- CdSe4SnTl2 (I-42m): rVV10 unit-cell edge length a 8.180 Å, cell length c 7.014 Å [experimental value: a = 8.049, c = 6.857 Å (polycrystal, powder X-ray diffraction)]
- C40 CrSi2 (P6222): PBE unit-cell edge length a 4.406 Å, cell length c 6.363 Å [experimental value: a = 4.428, c = 6.363 Å (hexagonal)]
- Br2CuO2Sr2 (I4/mmm): HSE06+D3 unit-cell edge length a 3.959 Å, cell length c 16.609 Å [experimental value: a = 3.991, c = 17.136 Å (single crystal, single-crystal X-ray diffraction)]
- Fe2P-type GePd2: revTPSS unit-cell edge length a 6.795 Å, cell length c 3.292 Å [experimental value: a = 6.67 Å (C22)]
- hashemite (BaCrO4): r²SCAN+rVV10 unit-cell edge length a 9.066 Å, b-axis length 5.469 Å, cell length c 7.282 Å [experimental value: a = 9.103, b = 5.526, c = 7.337 Å (diffraction, on the paper's own axes)]
- Li3BO3 (P21/c): HSE06 unit-cell edge length a 3.254 Å, b-axis length 9.127 Å, cell length c 8.288 Å, unit cell parameter beta 101.31 °
- Al2Ce (Fd-3m): AM05 unit-cell edge length a 7.867 Å [experimental value: a = 8.11 Å (MgCu2 (C15) type, X-ray diffraction)]
- spinel Co2O4Zn: r2SCAN unit-cell edge length a 8.067 Å [experimental value: a = 8.047 Å (spinel)]
- inverse spinel Fe2MgO4 (Imma): rVV10 unit-cell edge length a 5.927 Å, b-axis length 6.017 Å, cell length c 8.340 Å
- Cd4I3P2 (Pbca): LDA unit-cell edge length a 12.315 Å, b-axis length 12.791 Å, cell length c 12.429 Å [experimental value: a = 12.654, b = 12.89, c = 12.725 Å (diffraction, on the paper's own axes)]
- HgIn2Se4 (I-4): PBE unit-cell edge length a 6.013 Å, cell length c 11.803 Å [experimental value: a = 5.77 Å (tetragonal)]
- LiBO2 (P21/c): HSE06 unit-cell edge length a 5.663 Å, b-axis length 4.349 Å, cell length c 6.618 Å, unit cell parameter beta 110.29 ° [experimental value: a = 5.853, b = 4.346 Å (monoclinic, infinite BO2 chains, single crystal, P2_1/c setting, single-crystal XRD, on the paper's own axes)]
- Cu3Au-type Au3Pd: OFR2 unit-cell edge length a 4.040 Å
- Ba2Cu4O8Y (Cmmm): r²SCAN+rVV10 unit-cell edge length a 3.849 Å, b-axis length 26.899 Å, cell length c 3.840 Å [experimental value: a = 3.868, b = 27.15, c = 3.834 Å (11 K, diffraction, on the paper's own axes)]
- Ni5Pr (P6/mmm): PBE+D3 unit-cell edge length a 4.929 Å, cell length c 3.930 Å [experimental value: a = 4.971, c = 3.972 Å (diffraction)]
- RbBa2P5O15 (Pc): r²SCANh unit-cell edge length a 8.699 Å, b-axis length 7.325 Å, cell length c 13.917 Å, unit cell parameter beta 128.46 °